First-principles data

Compound; Space group; Functional; G [GPa]; Modulus of elasticity in tension [GPa]; Poisson's ratio σ; Crystallographic density Dx [g/cm³]; Inverse volume compressibility [GPa]; Universal anisotropic index; measured
TbNiGa2; Cmcm; r²SCAN; 53.3; 136; 0.28; 8.63; 97.0; 0.80; -
DyPtIn; P-62m; r²SCAN; 34.9; 94.8; 0.36; 12.2; 110; 0.83; -
NaScGe2O6; C2/c; r²SCAN; 48.5; 122; 0.25; 4.13; 76.8; 0.86; bulk modulus = 79 GPa (single crystal, single-crystal X-ray diffraction in a diamond-anvil cell)
C13H9BF2N2O; Cc; r2SCAN+rVV10; 5.8; 14.7; 0.26; 1.58; 9.1; 2.4; -
strontium iridium boride Sr2Ir5B4; #69; r²SCAN; 108; 273; 0.26; 12.3; 191; 0.19; -
K2Ca4USi4O16; P-1; r²SCAN; 38.5; 98.9; 0.28; 3.59; 75.7; 1.0; -
Sr2MgCu3Sb4; P-4m2; r²SCAN; 29.6; 76.4; 0.29; 6.12; 60.6; 0.22; -
Mn-Pd-Pt compound MnPd6Pt; #225; r²SCAN; 64.8; 174; 0.34; 12.3; 187; 0.79; -
YScCr2Si2C; Cm; r²SCAN; 77.9; 189; 0.21; 4.63; 108; 0.37; -
barium calcium gallium oxide BaCaGa4O8; #44; r²SCAN; 44.7; 115; 0.29; 4.97; 91.2; 0.12; -
Ca-Cu-Al compound CaCuAl; #57; r²SCAN; 29.9; 77.0; 0.29; 3.62; 59.9; 1.0; -
Ba-Sr-Au compound Ba3SrAu; #221; r²SCAN; 8.6; 21.8; 0.27; 4.17; 15.8; 0.00; -
Hf4Se; I-42d; r²SCAN; 53.8; 141; 0.31; 12.4; 121; 0.43; -
Pt-Zn-Al compound Pt3ZnAl2; #123; r²SCAN; 58.3; 159; 0.37; 13.6; 200; 0.55; -
Pr-Pt-In compound Pr2Pt2In; #127; r²SCAN; 32.1; 86.5; 0.35; 10.8; 94.2; 0.71; -
magnesium beryllium selenide MgBeSe2; #122; r²SCAN; 30.1; 77.8; 0.29; 3.72; 62.2; 0.77; -
VNbCP; #186; r²SCAN; 152; 375; 0.23; 6.28; 232; 0.33; -
lanthanum zinc germanide La3Zn2Ge2; #71; r²SCAN; 41.0; 102; 0.24; 6.44; 64.7; 0.18; -
copper germanide Cu5Ge; #155; r²SCAN; 44.4; 121; 0.37; 9.00; 151; 0.70; -
Ca-Pd-In compound Ca2Pd3In; #166; r²SCAN; 34.4; 91.3; 0.33; 7.03; 87.4; 0.86; -
SrCaRh2Zn; Imm2; r²SCAN; 28.5; 75.7; 0.33; 6.24; 72.8; 0.75; -
RhY2GeSi; #12; r²SCAN; 67.7; 167; 0.23; 6.33; 105; 0.12; -
AlAg2BSe4; #82; r²SCAN; 17.9; 49.3; 0.38; 5.41; 67.4; 0.47; -
cobalt vanadium selenide Co2VSe4; #8; r²SCAN; 40.0; 103; 0.29; 6.67; 81.7; 0.42; -
Sc-Mg-Au compound ScMgAu2; #225; r²SCAN; 38.4; 103; 0.34; 10.5; 106; 0.82; -
BaMg2ZnSi; I4mm; r²SCAN; 34.0; 81.5; 0.20; 3.73; 45.0; 0.17; -
Sc8C3N; R-3m; r²SCAN; 58.7; 146; 0.24; 3.30; 92.1; 1.4; -
scandium hafnium titanium nitride Sc3HfTi2N6; #12; r²SCAN; 187; 448; 0.20; 6.36; 248; 0.00; -
TiIrPtZn; I-4m2; r²SCAN; 95.8; 252; 0.32; 14.4; 230; 0.83; -
Ta-Pd-In compound TaPd9In2; #123; r²SCAN; 71.2; 188; 0.32; 12; 176; 0.41; -
barium manganese oxide Ba3MnO5; #140; r2SCAN+U; 36.4; 94.6; 0.30; 5.83; 78.3; 0.10; -
strontium indium germanide Sr2In3Ge2; #12; r²SCAN; 19.9; 51.4; 0.29; 5.85; 41.4; 1.6; -